When H3P7O9 (space group P1) is calculated with r2SCAN, the theoretical band gap is 4.21 eV.
We ran r²SCAN+rVV10 on ZnBe3Te4 (space group I-42m, #121) and found that its density is 5.27 g/cm3, its decomposition energy (negative if stable) is 10 meV per atom and its cohesive energy of the solid is 3.39 eV/atom.
We ran HSE06 on PbB2O4 (space group Ama2) and found that its theoretical band gap is 5.23 eV.
When Cu7Se4 (space group P-1, #2) is calculated with r2SCAN, the formation energy is -0.15 eV/atom.
We ran r²SCAN+rVV10 on CaY2O2 (space group I4/mmm, #139) and found that its compression modulus is 44 GPa.
When a MgRh3B(110) slab (space group Pm-3m, #221) is calculated with r²SCAN+rVV10, the surface energy γ is 2.33 J/m^2.
When Na2Ni2Mo3O12 (space group Pna21, #33) is calculated with r²SCAN+U, the density is 4.23 g/cm3.
When Al3TeS2 (space group Cm, #8) is calculated with r2SCAN, the density is 2.88 g/cm3, the decomposition energy (negative if stable) is 46 meV per atom and the cohesive energy of the solid is 3.97 eV/atom.
We ran evGW0 from r²SCAN on Nb4Pt4In3Ga (space group P-43m) and found that its evGW0 direct band gap is 0.90 eV.
When Cu2ZnSnTe3Se (space group Cm, #8) is calculated with r²SCAN+rVV10, the V/N is 26.8 Å3/atom.
When Ag2SnSe3 (space group Cc) is calculated with r2SCAN, the density is 5.89 g/cm3, the decomposition energy (negative if stable) is 2 meV per atom and the cohesive energy of the solid is 3.05 eV/atom. Measurements on Ag2SnSe3 (cubic) find a density of 7.02 g/cm³ (synthesized at 6.5 GPa and 1000 C).
When an ordered Ga0.25Al0.75N(31-3) slab (space group Cm, #8) is calculated with r2SCAN, the surface energy γ is 2.37 J/m^2.
When Sr2SnGe3(PO4)6 (space group Cm, #8) is calculated with r²SCAN, harmonic, the softest optical mode frequency at the Γ point (r2SCAN, negative for an unstable mode) is 22 1/cm, the max. phonon frequency at q = 0 (r2SCAN, without NAC) is 1208 1/cm, the DFT (r2SCAN) frequency of the lowest-lying period-doubling lattice mode (imaginary taken as negative) is -43 1/cm, the r2SCAN most negative phonon frequency (0 if no imaginary modes) is -43 1/cm and the r²SCAN maximum phonon frequency ω_max is 1225 1/cm.
We ran r²SCAN+rVV10 on (NS2)(AsF6) (space group C2/m) and found that its magnetic moment per atom is 0.00 μB per atom.
When In2SiO5 (space group C2/c, #15) is calculated with r2SCAN, the V/N is 12.5 Å3/atom.
When CsNb7W2Si18N36 (space group P-6m2, #187) is calculated with r2SCAN, the formation energy is -1.16 eV/atom.
When ordered Mg0.75Cd0.25Te (space group P-4m2, #115) is calculated with HSEsol, the formation energy is -0.90 eV/atom.
We ran r²SCAN+U on La4V3SiO16 (space group P1, #1) (remark: the magnetic order is undecided) and found that its magnetic moment per atom is 0.04 μB per atom.
When Lu2ZnSe4 (space group P63mc) is calculated with r2SCAN, the theoretical band gap is 1.27 eV.
We ran LDA on rock-salt TaC (space group Fm-3m, #225) and found that its shear elastic modulus is 241 GPa and its modulus of elasticity in tension is 590 GPa. In the lab, it shows a shear modulus of 216 GPa (room-temperature experiment of Brown et al. 1966) and a Young's modulus of 560 GPa.
We ran r²SCANh on SrTa2O6 (space group P-31m) and found that its theoretical band gap is 5.85 eV. In the lab, SrTa2O6 (orthorhombic, Pnma) shows a band gap of 4.4 eV.
When Ag8In8SbTe7S7At (space group P1, #1) is calculated with HSEsol, the theoretical band gap is 0.49 eV.
We ran r2SCAN on a Chevrel-phase KMo6S8(10-11) slab and found that its r2SCAN E_ads(H2, molecular) is -0.32 eV.
We ran r²SCAN+rVV10 on Y2Te3 (space group R-3m, #166) and found that its formation energy is -1.61 eV/atom.